Computed values

Task: estimate the PBE+D3(BJ) result for Cs2RbI3 [I4/mmm].
Answer: volume 54.7 Å^3/atom

Q: What does SevenNet-0+D3(BJ) (machine-learned potential) give for Na2PdF6 [Fm-3m]?
A: The volume is 13.7 Å^3/atom.

Task: estimate the DFT-LDA result for CuZn2ScSe4 [I-42m].
Answer: volume 22.4 Å^3/atom

Task: estimate the MACE-MPA-0 (machine-learned potential) result for MgSn2O3 [P3m1] (remark: doubtful: it relaxed to a cell whose proportions differ from the given one's by over 8%).
Answer: volume 19.9 Å^3/atom

Q: What does GGA-PBE give for PbSiGe2 [P3m1]?
A: The volume is 27.3 Å^3/atom.

Task: estimate the PET-OMat-S (machine-learned potential) result for Cu2ZnPbS4 [I-4].
Answer: volume 21.2 Å^3/atom

Task: estimate the MACE-MPA-0 (machine-learned potential) result for Pt4PdNi3Si8 [Pm] (-1.6% biaxial strain in the (001) plane).
Answer: volume 13.9 Å^3/atom

As measured, TaVO5 (Pnma) at ambient pressure has a volume of 16.19 Å³/atom (diffraction).
Task: estimate the GGA-PBEsol result for TaVO5 [I4mm] (at 4 GPa).
Answer: volume 16.4 Å^3/atom

Experiment gives unstrained ZnAl2O4 (Fd-3m) a volume of 9.44 Å³/atom (diffraction).
Task: estimate the SevenNet-l3i5 (machine-learned potential) result for ZnAl2O4 spinel (uniaxial [111] strain of +1.5%).
Answer: volume 9.8 Å^3/atom

As measured, CoPt (P4/mmm) has a volume of 13.34 Å³/atom (diffraction).
Q: What does DFT-LDA give for CoPt [Pm-3m]?
A: The volume is 12.8 Å^3/atom.

Task: estimate the MACE-MPA-0 (machine-learned potential) result for KLaTi2O6 [Amm2].
Answer: volume 12.3 Å^3/atom

Q: What does GGA-PBE give for Sr2BiH [P4/mmm]?
A: The volume is 31.9 Å^3/atom.